Calculated properties

compound; symmetry; system; theory; remark; result; observed
barium orthotitanate; No. 139; -; r²SCAN+rVV10; -; "elastic shear modulus 59 GPa; elastic modulus 152 GPa"; -
spinel cobalt orthogermanate; -; -; r²SCAN+U; -; "maximum local moment m_max 2.61 μB; magnetization 0.00 T; energy advantage of parallel spin alignment over the best alternative arrangement -1 meV per magnetic atom"; ordered moment = 3.2 μB (spinel, for Co, neutron diffraction)
ilmenite silver antimonate; No. 148; -; optB86b-vdW; -; calculated band gap Eg 0.00 eV; band gap = 2.5 eV (ilmenite, ceramic, 300 K, spectroscopic ellipsometry)
Pd4InSb; No. 62; (210)-oriented surface; DFT (r2SCAN); -; surface formation energy 1.04 J m-2; -
HfZrP; No. 58; (100)-oriented surface; the study of a molecule's splitting in DFT (r²SCAN, on a path from the gas that only a learned potential relaxed); on (100); kinetic barrier to dissociative adsorption of H2 gas with the r2SCAN meta-GGA 0 eV; -
InGeSe; No. 166; (11-20)-oriented surface, against: water; r²SCAN+rVV10; -; "ionization potential (semilocal DFT) 4.87 eV; electron affinity at the semilocal level 4.47 eV"; -
Zr6PdZn; No. 200; -; DFT (r2SCAN); the magnetic order is undecided; magnetic moment per atom 0.09 μB/atom; -
defect chalcopyrite cadmium gallium selenide; -; -; DFT (r2SCAN); -; volume 26.1 A^3/atom; volume = 25.28 Å³/atom (diffraction)
Tl2CdSnTe4; No. 121; (100)-oriented surface; r²SCAN+rVV10; -; surface formation energy 0.31 J m-2; -
Nb2FeCo3; No. 194; (10-12)-oriented surface; DFT (r2SCAN); -; vacuum work function 4.17 eV; -
Ba7Al4Sb9; No. 59; -; hybrid DFT (HSE06); -; calculated band gap Eg 0.00 eV; -
Mg2InSbN4; No. 7; (010)-oriented surface; r²SCAN+rVV10; -; surface formation energy 1.58 J m-2; -